First-principles data

crystal, symmetry, theory, result, lab value
TlBa2Cr2F11, #139, r2SCAN+U, principal EFG component V_zz at the Tl site -3.19 ×10²¹ V/m²; asymmetry parameter η of the Tl EFG tensor 0.00; principal EFG component V_zz at the Ba site -3.13 ×10²¹ V/m²; asymmetry parameter η of the Ba EFG tensor 0.00; magnitude of e²qQ/h at the Ba site 17.8 MHz; max. NQR freq. (Ba) 8.92 MHz, -
HfZr3O8, #121, DFT-r2SCAN, principal EFG component V_zz at the Hf site 15.5 ×10²¹ V/m²; asymmetry parameter η of the Hf EFG tensor 0.00; magnitude of e²qQ/h at the Hf site 1261 MHz; max. NQR freq. (Hf) 270 MHz, -
MgIn3Ga, P-1, DFT-r2SCAN, principal EFG component V_zz at the Mg site 0.49 ×10²¹ V/m²; asymmetry parameter η of the Mg EFG tensor 0.87; magnitude of e²qQ/h at the Mg site 2.36 MHz; max. NQR freq. (Mg) 0.638 MHz; principal EFG component V_zz at the Ga site -2.42 ×10²¹ V/m²; asymmetry parameter η of the Ga EFG tensor 0.44, -
SiTe2, Ibam, r2SCAN+rVV10, principal EFG component V_zz at the Si site 0.37 ×10²¹ V/m²; asymmetry parameter η of the Si EFG tensor 0.83; principal EFG component V_zz at the Te site -55.4 ×10²¹ V/m²; asymmetry parameter η of the Te EFG tensor 0.49, -
ZrTiPdAg, #99, DFT-r2SCAN, principal EFG component V_zz at the Zr site 2.26 ×10²¹ V/m²; asymmetry parameter η of the Zr EFG tensor 0.00; magnitude of e²qQ/h at the Zr site 9.62 MHz; max. NQR freq. (Zr) 2.88 MHz; principal EFG component V_zz at the Ti site 1.58 ×10²¹ V/m²; asymmetry parameter η of the Ti EFG tensor 0.00, -
Mg3Ag3Al2, Immm, DFT-r2SCAN, principal EFG component V_zz at the Al site -1.04 ×10²¹ V/m²; asymmetry parameter η of the Al EFG tensor 0.40; magnitude of e²qQ/h at the Al site 3.68 MHz; max. NQR freq. (Al) 1.07 MHz, -
Y7Rh2Pd2, Imm2, DFT-r2SCAN, principal EFG component V_zz at the Rh site -7.62 ×10²¹ V/m²; asymmetry parameter η of the Rh EFG tensor 0.72, -
Zr3Ni2, #71, DFT-r2SCAN, principal EFG component V_zz at the Ni site 7.55 ×10²¹ V/m²; asymmetry parameter η of the Ni EFG tensor 0.02; magnitude of e²qQ/h at the Ni site 29.6 MHz; max. NQR freq. (Ni) 14.8 MHz, -
disilver oxalate, #14, DFT-r2SCAN, principal EFG component V_zz at the Ag site 9.20 ×10²¹ V/m²; asymmetry parameter η of the Ag EFG tensor 0.96; principal EFG component V_zz at the C site 3.48 ×10²¹ V/m²; asymmetry parameter η of the C EFG tensor 0.27, -
Sc6NiZn5, #65, DFT-r2SCAN, principal EFG component V_zz at the Ni site -0.99 ×10²¹ V/m²; asymmetry parameter η of the Ni EFG tensor 0.14; magnitude of e²qQ/h at the Ni site 3.86 MHz; max. NQR freq. (Ni) 1.94 MHz, -
ScCoGa2, #62, DFT-r2SCAN, principal EFG component V_zz at the Sc site -3.15 ×10²¹ V/m²; asymmetry parameter η of the Sc EFG tensor 0.98; magnitude of e²qQ/h at the Sc site 16.8 MHz; max. NQR freq. (Sc) 3.22 MHz; principal EFG component V_zz at the Co site 2.47 ×10²¹ V/m²; asymmetry parameter η of the Co EFG tensor 0.15, -
La3GeSi, #59, DFT-r2SCAN, principal EFG component V_zz at the Ge site -8.53 ×10²¹ V/m²; asymmetry parameter η of the Ge EFG tensor 0.49; magnitude of e²qQ/h at the Ge site 40.4 MHz; max. NQR freq. (Ge) 6.61 MHz; principal EFG component V_zz at the Si site -3.10 ×10²¹ V/m²; asymmetry parameter η of the Si EFG tensor 0.75, -
CaGaGe3, #11, DFT-r2SCAN, principal EFG component V_zz at the Ca site -1.70 ×10²¹ V/m²; asymmetry parameter η of the Ca EFG tensor 0.77; magnitude of e²qQ/h at the Ca site 1.68 MHz; max. NQR freq. (Ca) 0.338 MHz; principal EFG component V_zz at the Ga site -1.51 ×10²¹ V/m²; asymmetry parameter η of the Ga EFG tensor 0.20, -
I-copper tungsten sulfide, #121, r2SCAN+rVV10, principal EFG component V_zz at the Cu site 1.60 ×10²¹ V/m²; asymmetry parameter η of the Cu EFG tensor 0.98; magnitude of e²qQ/h at the Cu site 8.50 MHz; max. NQR freq. (Cu) 4.88 MHz; principal EFG component V_zz at the W site 8.13 ×10²¹ V/m²; asymmetry parameter η of the W EFG tensor 0.00, -
moly disulfide, #194, r2SCAN+rVV10, principal EFG component V_zz at the Mo site -7.62 ×10²¹ V/m²; asymmetry parameter η of the Mo EFG tensor 0.00; magnitude of e²qQ/h at the Mo site 4.05 MHz; max. NQR freq. (Mo) 1.22 MHz; principal EFG component V_zz at the S site -5.65 ×10²¹ V/m²; asymmetry parameter η of the S EFG tensor 0.00, "field gradient asymmetry = 0.01 (for Mo, by magic-angle-spinning NMR, on a powder), quadrupole coupling = 3.61 MHz (for Mo, for ⁹⁵Mo, by magic-angle-spinning NMR, on a powder)"
Hf2ZrNiCu2Ga3, #38, DFT-r2SCAN, principal EFG component V_zz at the Hf site -20.3 ×10²¹ V/m²; asymmetry parameter η of the Hf EFG tensor 0.27; magnitude of e²qQ/h at the Hf site 1656 MHz; max. NQR freq. (Hf) 352 MHz; principal EFG component V_zz at the Zr site -8.22 ×10²¹ V/m²; asymmetry parameter η of the Zr EFG tensor 0.43, -
Hf4C3P, #166, DFT-r2SCAN, principal EFG component V_zz at the P site -0.75 ×10²¹ V/m²; asymmetry parameter η of the P EFG tensor 0.00, -
InGa3Sn3, #148, DFT-r2SCAN, principal EFG component V_zz at the In site 2.87 ×10²¹ V/m²; asymmetry parameter η of the In EFG tensor 0.00; magnitude of e²qQ/h at the In site 53.5 MHz; max. NQR freq. (In) 8.92 MHz; principal EFG component V_zz at the Ga site 3.72 ×10²¹ V/m²; asymmetry parameter η of the Ga EFG tensor 0.99, -
Rb2NiMnS4, #70, r2SCAN+rVV10, principal EFG component V_zz at the S site -6.55 ×10²¹ V/m²; asymmetry parameter η of the S EFG tensor 0.26; magnitude of e²qQ/h at the S site 11.0 MHz; max. NQR freq. (S) 5.55 MHz, -
Sc3Te2S2, #12, DFT-r2SCAN, principal EFG component V_zz at the Te site 3.47 ×10²¹ V/m²; asymmetry parameter η of the Te EFG tensor 0.67; principal EFG component V_zz at the S site -1.82 ×10²¹ V/m²; asymmetry parameter η of the S EFG tensor 0.59; magnitude of e²qQ/h at the S site 3.06 MHz; max. NQR freq. (S) 1.62 MHz, -
RbAg2PO4, #121, DFT-r2SCAN, principal EFG component V_zz at the Rb site -2.24 ×10²¹ V/m²; asymmetry parameter η of the Rb EFG tensor 0.00; magnitude of e²qQ/h at the Rb site 7.23 MHz; max. NQR freq. (Rb) 3.62 MHz; principal EFG component V_zz at the Ag site 9.56 ×10²¹ V/m²; asymmetry parameter η of the Ag EFG tensor 0.00, -
potassium perbromate, #62, DFT-r2SCAN, principal EFG component V_zz at the K site -0.94 ×10²¹ V/m²; asymmetry parameter η of the K EFG tensor 0.37; magnitude of e²qQ/h at the K site 1.37 MHz; max. NQR freq. (K) 0.700 MHz; principal EFG component V_zz at the Br site 0.95 ×10²¹ V/m²; asymmetry parameter η of the Br EFG tensor 0.32, -
CuAuTeSe3, P21/m, DFT-r2SCAN, principal EFG component V_zz at the Cu site -1.25 ×10²¹ V/m²; asymmetry parameter η of the Cu EFG tensor 0.27; magnitude of e²qQ/h at the Cu site 6.67 MHz; max. NQR freq. (Cu) 3.37 MHz; principal EFG component V_zz at the Te site -45.8 ×10²¹ V/m²; asymmetry parameter η of the Te EFG tensor 0.22, -
C10H10N4O, #9, r2SCAN+rVV10, principal EFG component V_zz at the O site -21.0 ×10²¹ V/m²; asymmetry parameter η of the O EFG tensor 0.66; magnitude of e²qQ/h at the O site 13.0 MHz; max. NQR freq. (O) 3.63 MHz, -
CsKWS4, #11, r2SCAN+rVV10, principal EFG component V_zz at the Cs site 2.12 ×10²¹ V/m²; asymmetry parameter η of the Cs EFG tensor 0.38; magnitude of e²qQ/h at the Cs site 0.175 MHz; max. NQR freq. (Cs) 0.037 MHz; principal EFG component V_zz at the K site -1.31 ×10²¹ V/m²; asymmetry parameter η of the K EFG tensor 0.96, -
TmPtAl, #62, DFT-r2SCAN, principal EFG component V_zz at the Al site -1.21 ×10²¹ V/m²; asymmetry parameter η of the Al EFG tensor 0.79; magnitude of e²qQ/h at the Al site 4.29 MHz; max. NQR freq. (Al) 1.18 MHz, -
L-Mg2NF, -, DFT-r2SCAN, principal EFG component V_zz at the Mg site -3.45 ×10²¹ V/m²; asymmetry parameter η of the Mg EFG tensor 0.65; magnitude of e²qQ/h at the Mg site 16.6 MHz; max. NQR freq. (Mg) 4.65 MHz; principal EFG component V_zz at the N site -0.023 ×10²¹ V/m²; asymmetry parameter η of the N EFG tensor 0.00, -
Ag3Sc(PO4)2, #12, DFT-r2SCAN, principal EFG component V_zz at the Sc site 1.63 ×10²¹ V/m²; asymmetry parameter η of the Sc EFG tensor 0.82; magnitude of e²qQ/h at the Sc site 8.67 MHz; max. NQR freq. (Sc) 1.72 MHz; principal EFG component V_zz at the P site -0.82 ×10²¹ V/m²; asymmetry parameter η of the P EFG tensor 0.26, -
NaGa2I3, #139, r2SCAN+rVV10, principal EFG component V_zz at the Na site -0.17 ×10²¹ V/m²; asymmetry parameter η of the Na EFG tensor 0.00; magnitude of e²qQ/h at the Na site 0.428 MHz; max. NQR freq. (Na) 0.214 MHz; principal EFG component V_zz at the Ga site 0.78 ×10²¹ V/m²; asymmetry parameter η of the Ga EFG tensor 0.00, -
Zn2Ga10Sn, Fmmm, DFT-r2SCAN, principal EFG component V_zz at the Zn site -4.35 ×10²¹ V/m²; asymmetry parameter η of the Zn EFG tensor 0.14; magnitude of e²qQ/h at the Zn site 12.8 MHz; max. NQR freq. (Zn) 3.83 MHz, -
Rb2CeCu3F12, #166, r2SCAN+U, principal EFG component V_zz at the Rb site -1.07 ×10²¹ V/m²; asymmetry parameter η of the Rb EFG tensor 0.14; magnitude of e²qQ/h at the Rb site 3.44 MHz; max. NQR freq. (Rb) 1.72 MHz; principal EFG component V_zz at the Cu site -23.0 ×10²¹ V/m²; asymmetry parameter η of the Cu EFG tensor 0.13, -
Y5Co2Ag, #140, DFT-r2SCAN, principal EFG component V_zz at the Co site 3.33 ×10²¹ V/m²; asymmetry parameter η of the Co EFG tensor 0.33; magnitude of e²qQ/h at the Co site 33.8 MHz; max. NQR freq. (Co) 7.17 MHz; principal EFG component V_zz at the Ag site 0.31 ×10²¹ V/m²; asymmetry parameter η of the Ag EFG tensor 0.00, -